Simulation summary

PBE gives GaAlO3 (R3c) a theoretical minimum vertical band gap of 3.746 eV. Experimentally, GaAlO3 (alloy, R-3c) has a band gap of 6.45 eV (film, XPS energy-loss onset).

PBEsol predicts that CoCu$_{3}$Al$_{3}$ (Imm2, orthorhombic) (under biaxial strain of +2.25% in the (100) plane) has a cell parameter a of 2.721 Å, a lattice constant b of 3.498 Å, a unit cell dimension c of 18.62 Å, a density ρ of 6.195 g/cc, a mean nearest-neighbor separation of 2.501 Å and a shortest bond length from Co to its first coordination sphere of 2.422 Å.

PBEsol predicts that Co$_{3}$Pt$_{2}$Pd (P4/mmm, tetragonal) has a cell parameter a of 2.650 Å, a unit cell dimension c of 10.97 Å, a density ρ of 14.52 g/cc, a mean nearest-neighbor separation of 2.616 Å, a shortest bond length from Co to its first coordination sphere of 2.613 Å and a longest Co–neighbour distance in the first coordination sphere of 2.650 Å.

PBE+U predicts that Li$_{2}$CoNiO$_{4}$ (Imma, orthorhombic) has a heat of formation of -1.65 eV atom⁻¹.

PBE predicts that Hf$_{5}$Al$_{2}$C$_{3}$ (R$\bar{3}$m, rhombohedral) has an atomic volume of 15.9 Å³/atom.

PBEsol gives Ru$_{2}$Ir$_{5}$Co$_{5}$ (P3m1, trigonal) (under biaxial strain of +2% in the (10$\bar{1}$0) plane) a theoretical E$_{gap}$ of 0.00 eV.

PBE predicts that InAl3Sb4 (Pmm2) (-1.5% biaxial strain in the (100) plane) has a longest In–neighbour distance in the first coordination sphere of 2.825 Å and an out-of-plane strain ε$_{⊥}$ for the (100) orientation of 0.980 %.

HSEsol gives NaTa$_{3}$O$_{8}$ (Pmmn, orthorhombic) a theoretical minimum vertical band gap of 4.606 eV.

PET-MAD-S 1.6 (machine-learned potential) predicts that ordered Sn$_{0.5}$Si$_{0.5}$C (P3m1, trigonal) has a second-order elastic constant C$_{44}$ of 101.0 GPa, a Voigt-Reuss-Hill Poisson ratio ν$_{VRH}$ of 0.216, a Vickers hardness predicted by an empirical model of 18.36 GPa, a polycrystalline longitudinal elastic wave velocity v$_{l}$ of 7.895 km/s, a v$_{t}$ (polycrystal) of 4.750 km/s and a Debye temperature from elastic wave velocities of 662.4 K.

PBE predicts that EuAl$_{2}$Si$_{2}$ (P$\bar{3}$m1, trigonal) has a magnetic moment of 1.37 μB/atom. In experiments on it, the saturation moment per atom is 1.4 μB (single crystal, in a saturating field, 2 K, SQUID magnetisation).

PBE+U gives a sheet of FeBrCl an electron affinity (EA) of 4.04 eV.

PET-OMat-S (machine-learned potential) gives ordered Al0.5In0.5GaS3 (#146) (under +1.8% shear between [0001] and [1-100]) a strain-induced change in total energy of 0.246 meV per atom and a shear stress of 0.240 GPa.

r²SCAN predicts that In$_{2}$GaAlP$_{4}$ (R3m, rhombohedral) (external pressure of 3 GPa) has a dilatation ΔV/V of -3.534 %.

SevenNet-l3i5 (machine-learned potential) predicts that zinc-blende boron phosphide (F$\bar{4}$3m, cubic) has an atomic volume of 11.7 Å³/atom. Experimentally, it has a volume of 11.77 Å³/atom (diffraction).

PBEsol predicts that KLaSn$_{2}$O$_{6}$ (P4/mmm, tetragonal) (-2% [001] uniaxial strain) has an atomic volume of 13.3 Å³/atom.

PBEsol gives MgScPtSi (P6$_{3}$mc, hexagonal) (uniaxially strained by -4.5% along [1$\bar{1}$00], zero transverse strain) a density of states within about 0.2 eV of the Fermi energy of 0.422 states/eV per atom, a strain-induced change in total energy of 25.45 meV per atom and a σ$_{uniaxial}$ (tensile > 0) of -10.16 GPa.

PET-OMat-S (machine-learned potential) gives MgTe$_{3}$ (P$\bar{4}$2$_{1}$m, tetragonal) a second-order elastic constant C$_{44}$ of 2.44 GPa and a Voigt-Reuss-Hill Poisson ratio ν$_{VRH}$ of 0.289.

GFN1-xTB (tight binding) gives TaW$_{3}$S$_{8}$ (Cm, monoclinic) (under biaxial strain of -2% in the (100) plane) a density of states within about 0.4 eV of the Fermi energy of 0.337 states/eV per atom, a strain-induced change in total energy of 9.662 meV per atom and a mean in-plane stress (negative in compression) of -4.904 GPa.

LAK gives VHf2TaO8 (Cmm2) a largest local spin magnetic moment μ$_{spin}$ of 1.826 μB.

PET-MAD-S 1.6 (machine-learned potential) gives Sn$_{2}$Mo$_{2}$S$_{7}$Se (P3m1, trigonal) (remark: doubtful: it includes the strain energy of another functional's geometry) a heat of formation of -0.47 eV atom⁻¹.

PET-OMat-S (machine-learned potential) gives TaVWN$_{3}$ (Amm2, orthorhombic) (-2.4% [001] uniaxial strain) an atomic volume of 9.9 Å³/atom.

PBEsol gives LuIn$_{3}$ (Pm$\bar{3}$m, cubic) (under biaxial strain of -1.2% in the (001) plane) a density ρ of 9.533 g/cc, a mean nearest-neighbor separation of 3.151 Å, a shortest bond length from Lu to its first coordination sphere of 3.151 Å, a longest Lu–neighbour distance in the first coordination sphere of 3.187 Å and an out-of-plane strain ε$_{⊥}$ for the (001) orientation of 1.015 %.

vdW-DF-cx predicts that silver plumbite (C2/c, monoclinic) (+3% equibiaxial strain in (001), other strain components zero) (remark: doubtful) has a hole eff. mass (directional harmonic avg.) of 1.120 m₀.

rigid-ion Morse (force field) gives quartz-type germanium dioxide a relative total energy (Pbcn phase taken as zero) of -10.08 meV per atom.